First-principles data

We ran SevenNet-0 (machine-learned potential) on CePbGa2O6 in R32 (remark: without LO-TO splitting) and found that its highest optical phonon frequency at Γ is 644 cm⁻¹.
We ran MACE-MPA-0 (machine-learned potential) on NaBiNb2O6 in P4mm and found that its E_f is -2.2 eV per atom.
When In2TeS in Ima2 (at 2 gigapascals) is calculated with r²SCAN, the largest Te–ligand distance in the first coordination shell is 2.808 Å and the volume change is -6.806 %.
When ScY2Zn8In in Pmm2 is calculated with PET-MAD-S 1.6 (machine-learned potential), the volume is 19 A^3/atom.
When HfTi2VO8 in Pm is calculated with GGA-PBEsol, the volume is 11 A^3/atom.
We ran r²SCAN on CuSbOS in R3m (remark: doubtful: it includes the strain energy of another functional's geometry) and found that its E_f is -0.6 eV per atom.
We ran r²SCAN on NbSiC2 in P3m1 (+2.4% uniaxial strain along [0001]) and found that its lattice parameter a is 3.190 Å, its cell length c is 16.85 Å, its calculated density is 4.864 g/cc, its mean nearest-neighbour distance is 1.983 Å, its minimum first-shell coordination distance d_min of C is 1.914 Å and its largest C–ligand distance in the first coordination shell is 2.223 Å.
Experimentally, unstrained HgI2 (P42/nmc) has a volume of 39.46 Å³/atom (diffraction). We ran PET-OMAD-S+D3(BJ) (machine-learned potential) on α-mercury(II) iodide (under biaxial strain of +2.4% in the (001) plane) and found that its volume is 37 A^3/atom.
We ran optB86b-vdW on GaBAsSb in R3m and found that its electron effective mass m* is 0.31 m_e.
We ran PET-OMat-S (machine-learned potential) on δ-titanium dihydride in Fm-3m (under biaxial strain of -2.25% in the (110) plane) and found that its minimum optical phonon frequency ω_min at the Γ point (imaginary modes negative) is 1064 cm⁻¹.
We ran LDA on Zr6C5N in C2/m and found that its E_f is -1.2 eV per atom.
We ran HSE on ScAlN2 in P3m1 and found that its computed energy gap is 4.5 eV.
When HfTiAg in I4mm (under biaxial strain of +1% in the (100) plane) is calculated with GGA-PBEsol, the cell length c is 11.70 Å, the calculated density is 10.05 g/cc, the mean nearest-neighbour distance is 2.861 Å, the minimum first-shell coordination distance d_min of Ag is 2.839 Å, the largest Ag–ligand distance in the first coordination shell is 3.101 Å and the out-of-plane strain ε⊥ for the (100) orientation is -0.878 %.
When Mg2Zn3S4Se in R3m is calculated with LDA (remark: doubtful: it includes the strain energy of another functional's geometry), the E_f is -1.1 eV per atom.
We ran PBE+U on Ca2LuCoO5 in Ima2 and found that its E_f is -2.9 eV per atom.
We ran GGA-PBEsol on TiNiGe2Si2 in C2 (at 20 gigapascals) and found that its volume is 12 A^3/atom.